Computed values

Compound  Symmetry  System  Method  Remark  Result  measured
Na₃AsSe₄  P-42₁c  (100) slab, film thickness 18.6 Å  DFT (LDA)  -  ionization energy 5.6 eV  -
FeScGe  P31m  point defect V_Ge× (next to 3 Fe and 6 Sc), 27-atom simulation cell  DFT-PBE  -  density of states within about 0.4 eV of the Fermi level 0.960 states/eV per atom; spin polarisation near the Fermi level -41.57 %; net spin moment of the cell 16.27 μB; largest spin moment on one atom 2.256 μB  -
SnZrSSe₃  P3m1  point defect Al_Sn, 1 of 4 replaced  rev-vdW-DF2  -  substitution energy -0.7 eV  -
ordered SnS₁.₅Se₀.₅  Cm  -  rev-vdW-DF2  doubtful  hole mass (harmonic mean over directions) 0.544 m_e  -
ordered BiSbS₁.₅Te₀.₅Se  Pm  -  SevenNet-0+D3(BJ) (machine-learned potential)  -  shear modulus (Hill average) 11.85 GPa; Young's modulus (Hill average) 32.06 GPa; highest zone-centre vibration of the computed cell 253.1 cm⁻¹; energy of mixing from Bi2Sb2S3Se3 and Bi2Sb2S3Te3 in the Cm structure 10.56 meV/atom  -
ordered Ba₀.₅Ca₀.₅TiO₃  Amm2  point defect Pb_Ba, 1 of 4 replaced  PET-OMat-S (machine-learned potential)  -  substitution energy 3.8 eV  -
ordered Sc₀.₅Ga₀.₂₅Al₀.₂₅N  P3m1  point defect V_N× (next to 4 Sc), 32-atom simulation cell  HSEsol  -  computed widest gap near the Fermi level 1.080 eV; computed gap between filled and empty levels 0.532 eV; net spin moment of the cell 1 μB; largest spin moment on one atom 0.118 μB  -
NbSiC₂  P3m1  point defect N_C (next to 3 Si), 1 of 16 replaced  DFT (r2SCAN)  -  substitution energy -1.3 eV  -
rutile-type ZrO2  P42/mnm  -  DFT (LDA)  doubtful: it includes the strain energy of another functional's geometry  formation energy -3.7 eV per atom  ZrO2 (phase not stated): formation enthalpy = -258.2 kcal/mol (298 K)
Cd2V2O7  C2/m  (110) surface, 5.5 Å film  TPSS  -  ionization energy 7.3 eV  -
Zr2Sn2S3Se5  P1  neutral Sn vacancy (next to 1 S and 5 Se), 24-atom cell  optB86b-vdW  -  computed gap between filled and empty levels 0.000 eV  -
Ga₂AlAs₃  Imm2  point defect Zn_Ga, 1 of 10 replaced  DFT-PBE  -  lattice constant a 4.050 Å; lattice constant b 12.16 Å; lattice constant c 5.745 Å; mean distance from the doped site to its 4 nearest neighbours 2.468 Å; change in volume per atom -0.217 %  -
Rb2S3  Cmc21  (100) surface, 14.7 Å film  DFT-PBEsol  -  mean distance to the nearest neighbour 2.548 Å; distance between the film's outermost nuclei 14.19 Å; shortest distance between two atoms 2.064 Å  -
Mo₃TaS₆Se₂  Imm2  -  PBE+D3(BJ)  doubtful  density of states within about 0.4 eV of the Fermi level 0.241 states/eV per atom  -
Ni₂Pd₃Co  C2/m  -  EAM (force field)  -  shear modulus (Hill average) 53.70 GPa; Young's modulus (Hill average) 145.5 GPa; Poisson's ratio (Hill average) 0.355; longitudinal speed of sound in a polycrystal 4.793 km/s; transverse speed of sound in a polycrystal 2.274 km/s; elastic Debye temperature 322.2 K  -
TiHf₂C₃  P-3m1  -  DFT-PBE  -  lattice constant a 3.223 Å; lattice constant c 7.859 Å; density 10.35 g/cm³; mean distance to the nearest neighbour 2.264 Å; shortest distance between two atoms 2.229 Å  -
chalcopyrite CuGaS2  I-42d  (110) surface, 9.5 Å film  DFT (LDA)  -  electron affinity 4.3 eV  -
ordered W₀.₅Mo₀.₅SeS  P3m1  point defect Bi_S (site 2 of 4), 1 of 12 replaced  rVV10  doubtful  net spin moment of the cell 0.477 μB; largest spin moment on one atom 0.063 μB  -
Al₄Ba  I4/mmm  (100) slab, film thickness 18.1 Å  DFT-PBE  doubtful: it includes the strain energy of another functional's geometry  surface energy 0.7 J/m²  -
Al₄W  I4/m  (110) slab, film thickness 9.3 Å  DFT-PBE  -  density of states within about 0.2 eV of the Fermi level 0.504 states/eV per atom  -
NaCl-type LuS  -  (001) slab, film thickness 10.6 Å  DFT-PBE  -  computed band gap 0.0 eV  -
ordered Hf₀.₆Zr₀.₄S₂  C2/m  -  PET-MAD-S 1.6+D3(BJ) (machine-learned potential)  -  shear modulus (Hill average) 24.47 GPa; Young's modulus (Hill average) 60.52 GPa; Poisson's ratio (Hill average) 0.236  -
ordered MoS₁.₅Se₀.₅  P3m1  point defect V_S× (site 2 of 3), 24 atoms per supercell, pure elements as reference  PBE+D3(BJ)  -  formation energy 3.4 eV  -
ordered Cd₀.₅Hg₀.₅Te  P3m1  point defect Te_Cd×, 36-atom simulation cell  DFT-PBEsol  -  computed gap between filled and empty levels 0.078 eV  -
ordered Mg₀.₅Zn₀.₅O  R-3m  (10-10) slab, film thickness 5.2 Å  DFT (r2SCAN)  -  computed smallest direct gap 0.988 eV  Mg0.5Zn0.5O (alloy, P63mc): band gap = 4.5 eV (film)
Ta₂O₅  Cmmm  (110) slab, film thickness 11.0 Å  HSE06@PBE  -  electron affinity 3.4 eV  Ta2O5 (phase not stated): electron affinity = 3.2 eV
WGe  P2₁3  -  DFT-PBE  -  lattice constant a 5.004 Å; density 13.60 g/cm³; mean distance to the nearest neighbour 2.509 Å; shortest distance between two atoms 2.509 Å  -
InGaSSe  P3m1  sheet, 4 layers  HSE06@PBE  doubtful  ionization energy 6.5 eV  -
BiSbTe3  P2/m  sheet, 1 layer  PBE+D3(BJ)  -  computed band gap 0.9 eV  -
ordered CrAs₀.₅Sb₀.₅  P-6m2  (11-20) slab, film thickness 3.8 Å  BLYP  doubtful: it includes the strain energy of another functional's geometry  surface energy 0.2 J/m²  -
ferroelectric TaLiO₃  R3c  point defect Zn_Li, 1 of 8 replaced  optB88-vdW  doubtful: it includes the strain energy of another functional's geometry  substitution energy 3.2 eV  -
Al₃Ni₅  Cmmm  point defect Cu_Ni (next to 6 Al and 7 Ni), doped with 5% copper and biaxially strained by -2% in the (001) plane (tetragonal {110})  DFT-PBEsol  -  density of states within about 0.4 eV of the Fermi level 0.469 states/eV per atom  -